{"formula": "ordered Ga₀.₇₅Al₀.₂₅N", "sg": "Pm, No. 6", "case": "point defect C_N (site 1 of 4), 6.25% C doping", "xc": "PBE", "remark": "doubtful: the moment doesn't fit the electron count, so bands are partly filled on this k-mesh", "total spin magnetic moment of the cell [μB]": 0.793, "highest spin moment of any atom [μB]": 0.160}
{"formula": "Al₅Rh₄Ir", "sg": "P4/m, No. 83", "case": "point defect Sn_Al (next to 8 Rh), 1-in-15 replacement", "xc": "PET-MAD-S 1.6 (machine-learned potential)", "substitutional energy [eV]": 2.15}
{"formula": "GaNiPdAs", "sg": "Pmn2₁, No. 31", "case": "(010) face, t_film = 11.3 Å", "xc": "r2SCAN+rVV10", "surface formation energy [J m⁻²]": 1.61}
{"formula": "ZrGe₃O₈", "sg": "Immm, No. 71", "case": "point defect Bi_Ge (site 2 of 2), 1-in-6 replacement", "xc": "PBEsol", "substitutional energy [eV]": 3.30}
{"formula": "ordered Si₀.₅Ge₀.₅", "sg": "P3̄m1, No. 164", "xc": "PET-OMAD-S (machine-learned potential)", "heat of formation [eV atom⁻¹]": 0.02}
{"formula": "MoTaSe₄", "sg": "P6̄m2, No. 187", "case": "neutral point defect V_Mo, calculated in a cell of 24 atoms", "xc": "LDA", "D(E) averaged from about 0.4 eV below to about 0.4 eV above EF [states/eV per atom]": 0.688}
{"formula": "ordered Ta₀.₅Nb₀.₅C", "sg": "C2/m, No. 12", "xc": "PBEsol", "wavenumber of the lowest-lying optical phonon at the Brillouin zone centre (negative if imaginary) [1/cm]": 99.89}
{"formula": "Bi2Te2S", "case": "neutral Te vacancy in a sheet, 35-atom cell", "xc": "PBE", "electron affinity χ [eV]": 4.39}
{"formula": "ordered Hf₀.₂₅Zr₀.₂₅Ti₀.₅Si₂", "sg": "Cm, No. 8", "xc": "LDA", "D(E) averaged from about 0.4 eV below to about 0.4 eV above EF [states/eV per atom]": 0.296}
{"formula": "WMoGeSi3", "sg": "P4mm", "case": "(110) surface, 4.6 Å film", "xc": "PBEsol", "average distance from each atom to its closest neighbor [Å]": 2.525, "distance between the top and bottom atomic planes of the slab [Å]": 3.032, "minimum interatomic distance [Å]": 2.490}
{"formula": "strontium nitride fluoride", "sg": "R3̄m, No. 166", "case": "(112̄0) face, t_film = 3.8 Å", "xc": "PBE", "ionisation energy [eV]": 2.19}
{"formula": "magnesium chromite", "sg": "I4₁/amd, No. 141", "case": "neutral point defect V_O, calculated in a cell of 28 atoms", "xc": "PBEsol", "average displacement of first-nearest-neighbor atoms away from the defect site [Å]": -0.070, "maximum host-atom displacement [Å]": 0.132}
{"formula": "Al₃NiRu", "sg": "I4mm, No. 107", "case": "(100) face, t_film = 9.2 Å", "xc": "PBEsol", "work function φ [eV]": 4.14}
{"formula": "ScNaCs₂F₆", "sg": "Fm3̄m, No. 225", "case": "(110) face, t_film = 12.1 Å", "xc": "LDA", "electron affinity χ [eV]": 1.95}
{"formula": "GeSSe", "sg": "C2, No. 5", "case": "point defect Si_Ge, 1-in-12 replacement", "xc": "PBEsol", "cell length a [Å]": 10.84, "cell length b [Å]": 5.776, "c-axis lattice parameter [Å]": 5.577, "average distance from the dopant site to its 4 nearest neighbors [Å]": 2.215, "relative change in volume per atom [%]": -0.436}
{"formula": "ordered GeS₀.₅Te₀.₂₅Se₀.₂₅", "sg": "Pm, No. 6", "case": "neutral point defect V_Ge (next to 1 S and 2 Se), pure-element reservoirs, 32-atom supercell", "xc": "rVV10", "energy of formation [eV]": 1.51}
{"formula": "PtPdSi2", "sg": "Pmc21", "xc": "PBE", "heat of formation [eV atom⁻¹]": -0.60}
{"formula": "ordered AlIn₀.₅Ga₀.₅O₃", "sg": "R3, No. 146", "xc": "PBEsol", "remark": "doubtful: it includes the strain energy of another functional's geometry", "mixing energy relative to In₃GaO₆ and Al₃GaO₆ in the R3 structure [meV atom⁻¹]": 24.29}
{"formula": "Pb5S2Se3", "sg": "C2/m", "case": "Cl substituting for Se (site 2 of 2), 11.1% Cl", "xc": "PBE", "computed maximum bandgap in the neighbourhood of the Fermi energy [eV]": 0.425, "computed energy gap between occupied and unoccupied states [eV]": 0.000}
{"formula": "rock-salt yttrium(III) nitride", "sg": "Fm3̄m, No. 225", "case": "(001) face, t_film = 7.4 Å", "xc": "PBE", "electron affinity χ [eV]": 2.82}
{"formula": "Al₈Mn₄Zr", "sg": "I4/mmm, No. 139", "xc": "LDA", "remark": "doubtful: it includes the strain energy of another functional's geometry", "heat of formation [eV atom⁻¹]": -0.37}
{"formula": "ordered Ge₀.₅Si₀.₅O₂", "sg": "P2₁/c, No. 14", "case": "(001) face, t_film = 7.0 Å", "xc": "PET-OMAD-S (machine-learned potential)", "surface formation energy [J m⁻²]": 1.77}
{"formula": "1T-tantalum disulphide", "case": "two-dimensional crystal, 2 layers thick", "lab value": "TaS2 (P-3m1): work function = 5.2 eV", "xc": "PBE+D3(BJ)", "work function φ [eV]": 5.11}
{"formula": "MoW₂S₅Se", "sg": "Cm, No. 8", "case": "two-dimensional crystal, layer number N = 1", "xc": "rev-vdW-DF2", "remark": "doubtful", "ionisation energy [eV]": 5.95}
{"formula": "In₃P₂As", "sg": "I4/mmm, No. 139", "case": "(100) face, t_film = 7.8 Å", "xc": "LDA", "work function φ [eV]": 5.02}
{"formula": "antiperovskite PbCa₃O", "sg": "Pm3̄m, No. 221", "xc": "MACE-MPA-0 (machine-learned potential)", "incompressibility [GPa]": 54}
{"formula": "orthorhombic diiron nitride", "case": "(001) face, t_film = 9.5 Å", "xc": "PBE", "D(E) averaged from about 0.2 eV below to about 0.2 eV above EF [states/eV per atom]": 0.991, "spin polarisation in the vicinity of the Fermi level [%]": -45.65, "highest spin moment of any atom [μB]": 2.320}
{"formula": "AlIn3N4", "sg": "P-43m", "xc": "r2SCAN+D4", "cell volume per atom [Å³/atom]": 14.0}
{"formula": "ordered Sn₀.₅Ge₀.₅S₂", "sg": "I4₁/a, No. 88", "xc": "r2SCAN+D3(BJ)", "cell length a [Å]": 5.116, "c-axis lattice parameter [Å]": 22.12, "theoretical density [g/cm³]": 3.667, "average distance from each atom to its closest neighbor [Å]": 2.261, "mean interlayer spacing ⟨d⟩ [Å]": 5.529}
{"formula": "aluminium trichloride", "case": "two-dimensional crystal", "xc": "PW91", "ionisation energy [eV]": 7.75}
{"formula": "ordered In₀.₅Ga₀.₅P", "sg": "P3m1, No. 156", "xc": "PBEsol", "cell length a [Å]": 3.984, "c-axis lattice parameter [Å]": 6.589, "theoretical density [g/cm³]": 4.519, "average distance from each atom to its closest neighbor [Å]": 2.405, "minimum interatomic distance [Å]": 2.356}
{"formula": "molybdenum monophosphide", "sg": "P3m1, No. 156", "case": "neutral point defect V_P, +1.2% biaxial (0001) strain, 36-atom supercell, P-rich conditions", "xc": "PBEsol", "energy of formation [eV]": 3.54}